DFT results

Crystal  Space group  Case  Theory  Remark  Result  lab value
CsTa13GaTe4  Pmmm  -  r²SCAN  -  density 11.73 g/cm³; energy above competing phases 99 meV/atom; cohesive energy 6.32 eV/atom; states at Fermi level 0.56 per eV per atom  -
3R-cuprous chromite  -  -  r²SCAN  -  largest atomic moment 2.41 μB; magnetisation 0.00 T; lead of parallel spins over the best other order -17 meV per magnetic atom  ordered moment = 2.8 μB (single crystal, for Cr, 5 K, neutron diffraction)
NaY11C6  Cm, #8  -  r²SCAN  -  volume 23.4 Å³ per atom  -
Nowotny–Juza lithium zinc arsenide  -  -  r²SCAN  -  formation energy -0.63 eV per atom  -
Cd2SiS4  I-42m, #121  -  r²SCAN+rVV10  -  shear modulus 15 GPa; Young's modulus 39 GPa  -
UReB4  P-6m2, #187  -  r²SCAN  -  bulk modulus 230 GPa  -
Cu8P2S5  Cm, #8  (010) slab  r²SCAN  perhaps lowered by a distortion  surface energy 0.38 J/m²  -
GdBiO3  R-3, #148  -  r²SCAN  -  formation energy -2.45 eV per atom  -
CaSnN2  R-3m, #166  aluminum at the tin position  the study of a defect in HSE06 (with r²SCAN+rVV10's lattice and size correction)  -  defect's donor level by HSE06, below the conduction-band bottom 2.16 eV; defect's acceptor level by HSE06, above the valence-band top 0.69 eV; defect's deepest level by HSE06, from the nearer band edge 0.69 eV  -
CsTaSb2  I4/mcm  -  r²SCAN+rVV10  -  volume 38.2 Å³ per atom  -
NiPd  R-3m, #166  -  r²SCAN  -  shear modulus 69 GPa; Young's modulus 186 GPa  -
Cd4B6O13  I-43m  -  r²SCAN  -  density 5.04 g/cm³; energy above competing phases 24 meV/atom; cohesive energy 5.56 eV/atom  -
double perovskite LiLa2RuO6  -  (10-2) slab  r²SCAN  -  surface energy 1.06 J/m²  -
Ag8HgIn8GeTe7S7  P1, #1  -  HSEsol  -  computed band gap 1.08 eV  -
AuCu3-type LuPt3  -  -  r²SCAN  -  formation energy -1.12 eV per atom  -
Mn2TiO5  Cmcm  -  HSE  -  largest atomic moment 3.26 μB; magnetisation 0.00 T; lead of parallel spins over the best other order -42 meV per magnetic atom  -
Ba3Zr2S7  Cmcm, #63  -  r²SCAN+rVV10  -  bulk modulus 60 GPa  -
Mg3Si2Se6  P-31c, #163  -  r²SCAN+rVV10  -  shear modulus 30 GPa; Young's modulus 75 GPa  -
Sc2OSe2  C2/m, #12  -  r²SCAN  -  bulk modulus 67 GPa  -
Ni31MnO32  Pmmm  neutral Ni vacancy  r²SCAN+U  -  change of the net moment by a vacancy 0.00 μB  -
CaMg2N2  P-3m1  (01-11) surface  r²SCAN  -  surface energy 1.04 J/m²  -
Ag3Al5S9  Cc  -  r²SCAN+rVV10  -  shear modulus 21 GPa; Young's modulus 57 GPa  -
Cs4Ta2S11  Pca21, #29  -  r²SCAN+rVV10  -  volume 29.7 Å³ per atom  -
NaNi34Zn23GaGe5  Cmmm, #65  (001) slab  RPBE  -  adsorption energy of O by RPBE 0.16 eV; adsorption energy of CO by RPBE -1.49 eV; adsorption energy of O less that of CO by RPBE 1.65 eV  -